1. Ta₂VC₃ (Immm, #71), -2.4% (001) biaxial strain: DFT (r2SCAN) lattice constant a 3.025 Å, lattice constant b 4.282 Å, lattice constant c 9.443 Å, density 12.19 g/cm³, mean distance to the nearest neighbour 2.141 Å, shortest distance from V to its first shell of neighbours 2.141 Å
2. EuSb2S4 (Pnma): PBE+U lattice constant a 11.63 Å, lattice constant b 4.069 Å, lattice constant c 14.59 Å
3. ordered In₀.₅Ga₀.₂₅Al₀.₂₅N (Cm, #8): DFT (PBE) lattice constant a 12.37 Å, lattice constant b 3.360 Å, lattice constant c 5.869 Å, density 5.886 g/cm³, mean distance to the nearest neighbour 1.993 Å, β of the conventional cell 117.9 °
4. CaCoC2O6 (R-3): PBE+U lattice constant a 4.871 Å, lattice constant c 16.14 Å
5. FeCoNi₂ (F4̄3m, #216): DFT (PBE) lattice constant a 5.637 Å, density 8.608 g/cm³, mean distance to the nearest neighbour 2.441 Å, shortest distance from Co to its first shell of neighbours 2.441 Å, longest distance from Co to its first shell of neighbours 2.441 Å
6. AuCu3Sn4 (P2/m), +0.8% biaxial strain in the (001) plane: DFT (PBE) lattice constant a 5.264 Å, lattice constant b 4.312 Å, lattice constant c 7.269 Å, density 8.679 g/cm³, mean distance to the nearest neighbour 2.677 Å, shortest distance from Au to its first shell of neighbours 2.632 Å
7. ZnSiO3 (Imm2), -1% uniaxial strain along [010]: DFT (PBE) lattice constant a 2.780 Å, lattice constant b 10.91 Å, lattice constant c 5.934 Å, density 5.220 g/cm³, mean distance to the nearest neighbour 1.848 Å, shortest distance from Zn to its first shell of neighbours 2.004 Å [experiment: unstrained ZnSiO3 (amorphous): density 3.86 g/cm³ (glass)]
8. grattarolaite (Fe₃PO₇), -1.5% (0001) biaxial strain: DFT (PBEsol) (remark: not the ground state) lattice constant a 7.924 Å, lattice constant c 7.025 Å, density 4.049 g/cm³, mean distance to the nearest neighbour 1.737 Å, shortest distance from P to its first shell of neighbours 1.534 Å, longest distance from P to its first shell of neighbours 1.573 Å [experiment: unstrained Fe3PO7 (R3m): density 4.06 g/cm³ (single crystal, 298 K, X-ray diffraction); unstrained Fe3PO7 (R3m): a = 8.004, c = 6.86 Å (powder, 295 K, synchrotron X-ray diffraction)]
9. Pb₅CdTe₆ (C2/m, #12), uniaxial strain ε = +4.5% along [010]: DFT (PBE) lattice constant a 23.37 Å, lattice constant b 4.803 Å, lattice constant c 7.869 Å, density 7.602 g/cm³, mean distance to the nearest neighbour 3.175 Å, shortest distance from Cd to its first shell of neighbours 3.046 Å
10. ordered Rb₀.₅K₀.₅CuO₂ (Amm2, #38), -0.8% (001) biaxial strain: DFT (PBEsol) lattice constant a 5.384 Å, lattice constant b 4.639 Å, lattice constant c 11.67 Å, density 3.596 g/cm³, mean distance to the nearest neighbour 2.043 Å, shortest distance from Rb to its first shell of neighbours 2.728 Å
11. BaHgF₂Cl₂ (R3̄m, #166): DFT (PBEsol) lattice constant a 5.195 Å, lattice constant c 19.34 Å, density 4.925 g/cm³, mean distance to the nearest neighbour 2.397 Å
12. ordered Ga₀.₂₅Al₀.₇₅N (P4̄3m, #215), under 4 GPa: DFT (PBEsol) lattice constant a 4.381 Å, density 4.082 g/cm³, mean distance to the nearest neighbour 1.891 Å, shortest distance from Ga to its first shell of neighbours 1.937 Å, longest distance from Ga to its first shell of neighbours 1.937 Å, change in volume -1.921 %
13. ordered Na₀.₅Li₀.₅Cl₀.₅I₀.₅ (R3m, #160), under 0.5 GPa: DFT (PBE) lattice constant a 4.126 Å, lattice constant c 20.28 Å, density 3.204 g/cm³, mean distance to the nearest neighbour 2.831 Å, shortest distance from Cl to its first shell of neighbours 2.794 Å, longest distance from Cl to its first shell of neighbours 2.830 Å
14. CoCuSi₂ (Pmn2₁, #31): DFT (PBE) lattice constant a 3.419 Å, lattice constant b 5.172 Å, lattice constant c 5.662 Å, density 5.926 g/cm³, mean distance to the nearest neighbour 2.291 Å, shortest distance from Cu to its first shell of neighbours 2.278 Å
15. Hf₂TiNbN₄ (Pmn2₁, #31), +2% (001) biaxial strain: DFT (PBE) lattice constant a 3.124 Å, lattice constant b 11.04 Å, lattice constant c 5.238 Å, density 10.19 g/cm³, mean distance to the nearest neighbour 2.205 Å, shortest distance from Ti to its first shell of neighbours 2.187 Å
16. HfS2, sheet: DFT (PBE) lattice constant a 3.643 Å, mean distance to the nearest neighbour 2.552 Å, height between the outermost atoms 2.889 Å